When α-quartz silicon(IV) oxide (P3221) is calculated with GGA-PBE (remark: without LO-TO splitting), the maximum zone-center phonon frequency (no LO-TO splitting) is 1137 cm-1. Experiment gives SiO2 (P3221) a highest zone-centre phonon of 1157 cm⁻¹ (1.5 K, infrared reflectivity fit). When ZrTiCrC (P-6m2) is calculated with PET-OMat-S (machine-learned potential) (remark: without LO-TO splitting), the maximum zone-center phonon frequency (no LO-TO splitting) is 542 cm-1. We ran Tersoff (force field) on ordered Ge0.875Si0.125 (Pmm2) (biaxially strained by +3% in the (100) plane) (remark: without LO-TO splitting) and found that its maximum zone-center phonon frequency (no LO-TO splitting) is 402 cm-1. When zinc-blende indium monoantimonide (biaxially strained by -1% in the (111) plane) is calculated with PET-OMat-S (machine-learned potential) (remark: without LO-TO splitting), the maximum zone-center phonon frequency (no LO-TO splitting) is 165 cm-1. As measured, unstrained InSb (F-43m) has a highest zone-centre phonon of 179.5 cm⁻¹ (300 K, THz-TDS and far-FTIR reflectivity). We ran PET-OMat-S (machine-learned potential) on rock-salt LaAs (Fm-3m) (at 1 GPa) (remark: without LO-TO splitting) and found that its maximum zone-center phonon frequency (no LO-TO splitting) is 115 cm-1. When GaAlBSb3 (C2221) is calculated with MACE-MPA-0 (machine-learned potential) (remark: without LO-TO splitting), the maximum zone-center phonon frequency (no LO-TO splitting) is 401 cm-1. We ran CHGNet 0.3.0+D3(BJ) (machine-learned potential) on gallium(III) antimonide-I (biaxially strained by -1.5% in the (111) plane) (remark: without LO-TO splitting) and found that its maximum zone-center phonon frequency (no LO-TO splitting) is 120 cm-1. As measured, unstrained GaSb (zinc blende, F-43m) has a highest zone-centre phonon of 225.6 cm⁻¹ (Raman scattering). We ran MACE-MPA-0 (machine-learned potential) on LaMgSi (I41md) (remark: without LO-TO splitting) and found that its maximum zone-center phonon frequency (no LO-TO splitting) is 344 cm-1. When CdAl2Te4 (Fd-3m) is calculated with GGA-PBE (remark: without LO-TO splitting), the maximum zone-center phonon frequency (no LO-TO splitting) is 307 cm-1. When Pt4AgCuIn2 (P4/mmm) is calculated with MACE-MPA-0 (machine-learned potential) (remark: without LO-TO splitting), the maximum zone-center phonon frequency (no LO-TO splitting) is 180 cm-1. When Mg3SeTe2 (P63mc) is calculated with SevenNet-l3i5 (machine-learned potential) (remark: without LO-TO splitting), the maximum zone-center phonon frequency (no LO-TO splitting) is 279 cm-1. When melonite (nickel ditelluride) (uniaxially strained by -2% along [0001]) is calculated with PBE+D3(BJ) (remark: without LO-TO splitting), the maximum zone-center phonon frequency (no LO-TO splitting) is 223 cm-1. We ran SevenNet-l3i5 (machine-learned potential) on Pb2ZrSnO6 (P4mm) (remark: without LO-TO splitting) and found that its maximum zone-center phonon frequency (no LO-TO splitting) is 725 cm-1. When Mn2NiCd (P4/mmm) is calculated with PET-OMat-S (machine-learned potential) (remark: without LO-TO splitting), the maximum zone-center phonon frequency (no LO-TO splitting) is 213 cm-1. We ran optB86b-vdW on anatase titanium(IV) oxide (biaxially strained by -3% in the (100) plane) (remark: without LO-TO splitting) and found that its maximum zone-center phonon frequency (no LO-TO splitting) is 687 cm-1. In experiments on unstrained TiO2 (anatase, I41/amd), the highest zone-centre phonon is 639 cm⁻¹ (powder, Raman). We ran rigid-ion Morse (force field) on ordered Zr0.5Ti0.5O2 (I-4m2) (uniaxial strain ∥ [110]: +1%, transverse dimensions constant) (remark: without LO-TO splitting) and found that its maximum zone-center phonon frequency (no LO-TO splitting) is 916 cm-1. When unstrained Zr0.5Ti0.5O2 (zirconium titanate, Zr/Ti disordered, Pbcn) is measured, the highest zone-centre phonon is 790 cm⁻¹ (powder, Raman spectroscopy). When ScTaO4 (scandium orthotantalate) (Cmmm) (at the lattice parameters of YTaO4) is calculated with MACE-MPA-0 (machine-learned potential) (remark: without LO-TO splitting), the maximum zone-center phonon frequency (no LO-TO splitting) is 667 cm-1. We ran GGA-PBE on spinel cadmium aluminum oxide (remark: without LO-TO splitting) and found that its maximum zone-center phonon frequency (no LO-TO splitting) is 748 cm-1. We ran PET-OMAD-S (machine-learned potential) on YHg (Pm-3m) (remark: without LO-TO splitting) and found that its maximum zone-center phonon frequency (no LO-TO splitting) is 100 cm-1. When CsCl-type AlRu is calculated with r²SCAN (remark: without LO-TO splitting), the maximum zone-center phonon frequency (no LO-TO splitting) is 325 cm-1. When ordered Al0.25Ga0.75Sb0.75As0.25 (Cm) is calculated with GGA-PBEsol (remark: without LO-TO splitting), the maximum zone-center phonon frequency (no LO-TO splitting) is 344 cm-1. We ran CHGNet 0.3.0 (machine-learned potential) on a sheet of SnI2 (on the lattice of GeI2) (remark: without LO-TO splitting) and found that its maximum zone-center phonon frequency (no LO-TO splitting) is 95 cm-1. We ran GGA-PBE on CsLaZr2O6 (Amm2) (remark: without LO-TO splitting) and found that its maximum zone-center phonon frequency (no LO-TO splitting) is 689 cm-1. When Ca2Sc2CAs2 (P-6m2) (uniaxially strained by +1.2% along [0001]) is calculated with r²SCAN (remark: without LO-TO splitting), the maximum zone-center phonon frequency (no LO-TO splitting) is 383 cm-1. We ran GGA-PBE on ScGaAl2O6 (R3) (+3% biaxial strain in the (0001) plane) (remark: without LO-TO splitting) and found that its maximum zone-center phonon frequency (no LO-TO splitting) is 637 cm-1. When rock-salt titanium(III) nitride is calculated with GGA-PBEsol (remark: without LO-TO splitting), the maximum zone-center phonon frequency (no LO-TO splitting) is 536 cm-1. When SnPbGe2 (P-4m2) is calculated with RPBE (remark: without LO-TO splitting), the maximum zone-center phonon frequency (no LO-TO splitting) is 196 cm-1. When ordered In0.5Al0.5P0.5Sb0.5 (P-4m2) (uniaxially strained by -3% along [100]) is calculated with WC (remark: without LO-TO splitting), the maximum zone-center phonon frequency (no LO-TO splitting) is 383 cm-1. When LiNbP2 (R-3m) is calculated with PET-MAD-S 1.6 (machine-learned potential) (remark: without LO-TO splitting), the maximum zone-center phonon frequency (no LO-TO splitting) is 365 cm-1. We ran r²SCAN on Ba3BPO3 (P63/mmc) (biaxially strained by +1% in the (0001) plane) (remark: without LO-TO splitting) and found that its maximum zone-center phonon frequency (no LO-TO splitting) is 1188 cm-1. When zinc-blende indium monoarsenide (uniaxially strained by +1.5% along [111]) is calculated with LDA (remark: without LO-TO splitting), the maximum zone-center phonon frequency (no LO-TO splitting) is 213 cm-1. Experimentally, unstrained InAs (F-43m) has a highest zone-centre phonon of 217 cm⁻¹ (at room temperature, by Raman scattering). We ran GGA-PBEsol on LaSnAlTiO6 (F-43m) (remark: without LO-TO splitting) and found that its maximum zone-center phonon frequency (no LO-TO splitting) is 804 cm-1.